Task: estimate the revPBE+D3(BJ) result for a 2D sheet of 4H-gallium monoselenide (4 layers).
Answer: theoretical band gap 1.30 eV
When GaSe (P63mc) is measured, the band gap is 3.0 eV (film, 2 layers, 77 K, scanning tunnelling spectroscopy).

Q: What does HSE06@PBE give for GaAlSr<sub>2</sub>Si<sub>2</sub>H<sub>2</sub> (space group Pm)?
A: The theoretical band gap is 0.93 eV.

Task: estimate the GGA-PBEsol result for SnHg<sub>3</sub> (space group C2/m).
Answer: theoretical band gap 0.00 eV

Task: estimate the HSE06@PBE result for a 2D sheet of orthorhombic germanium(II) sulfide (space group Pnma) (1 layer).
Answer: theoretical band gap 2.32 eV
As measured, GeS (Pnma) has a band gap of 1.6 eV (nanostructure, 60 layers, absorption edge).

Task: estimate the r²SCAN result for the (100) surface of MoSi2-type CuHf<sub>2</sub> (space group I4/mmm) (7.8 Å film).
Answer: theoretical band gap 0.00 eV

Task: estimate the r2SCAN+D3(BJ) result for a 2D sheet of ordered GaSe<sub>0.5</sub>S<sub>0.5</sub> (space group P6<sub>3</sub>mc) (2 layers).
Answer: theoretical band gap 2.16 eV

Q: What does rSCAN give for In2CS (space group P3m1)?
A: The theoretical band gap is 0.00 eV.

Q: What does HSE06@PBE give for Ge<sub>2</sub>Si (space group P3m1)?
A: The theoretical band gap is 1.07 eV.

Task: estimate the DFT-LDA result for rock-salt barium monoselenide (space group Fm-3m).
Answer: theoretical band gap 1.86 eV
Experimentally, it has a band gap of 3.6 eV.

Task: estimate the GGA-PBEsol result for InNiAg (space group I4mm).
Answer: theoretical band gap 0.00 eV

Q: What does GGA-PBE give for MgCdSe2 (space group R3m)?
A: The theoretical band gap is 1.26 eV.

Task: estimate the r2SCAN+D3(BJ) result for normal spinel magnesium orthostannate (space group Fd-3m).
Answer: theoretical band gap 2.71 eV

Q: What does r2SCAN+rVV10 give for a 2D sheet of WNbTaS<sub>6</sub> (space group Cm) (2 layers) (remark: doubtful: the gap is so narrow that the bands may be crossed or inverted)?
A: The theoretical band gap is 0.08 eV.

Task: estimate the optB86b-vdW result for PbSn<sub>2</sub>S<sub>3</sub> (space group P-3m1).
Answer: theoretical band gap 0.00 eV

Task: estimate the PBE0@PBE result for the (11-20) surface of sodium yttrium tetrafluoride (space group R-3m) (3.9 Å film).
Answer: theoretical band gap 9.41 eV

Task: estimate the DFT-LDA result for the (100) surface of Ru3Ga (space group I4/mmm) (5.6 Å film).
Answer: theoretical band gap 0.00 eV

Q: What does GGA-PBE give for the (11-20) surface of VAlC<sub>2</sub> (space group R3m) (6.5 Å film)?
A: The theoretical band gap is 0.59 eV.

Task: estimate the PBE0 result for the (11-20) surface of ordered Ga<sub>0.8</sub>Al<sub>0.2</sub>Sb (space group R3m) (6.5 Å film) (remark: doubtful: the step to a band edge, which was taken from another method's bands, may not hold here).
Answer: theoretical band gap 1.04 eV
Experimentally, Ga0.8Al0.2Sb (alloy, F-43m) has a band gap of 0.94 eV (300 K, cast ingot, p-type 8.6e17 to 2.8e18 cm-3, optical).

Task: estimate the HSE result for WMo<sub>3</sub>S<sub>4</sub>Se<sub>4</sub> (space group R3m).
Answer: theoretical band gap 1.39 eV

Q: What does PBE+D3 give for β-trisilicon tetranitride (space group P6<sub>3</sub>/m)?
A: The theoretical band gap is 4.39 eV.
In experiments on Si3N4 (amorphous), the band gap is 5.0 eV (approximate value).

Task: estimate the HSE06@PBE result for MgGe<sub>2</sub>O<sub>5</sub> (space group Cmcm).
Answer: theoretical band gap 3.74 eV

Task: estimate the PBE+D3(BJ) result for MoTa<sub>3</sub>S<sub>8</sub> (space group Cm).
Answer: theoretical band gap 0.00 eV

Task: estimate the HSE06@PBE result for a 2D sheet of ordered SnSe<sub>0.25</sub>S<sub>1.75</sub> (space group P3m1) (1 layer).
Answer: theoretical band gap 2.12 eV

Q: What does revPBE give for iron palladium (space group R-3m)?
A: The theoretical band gap is 0.00 eV.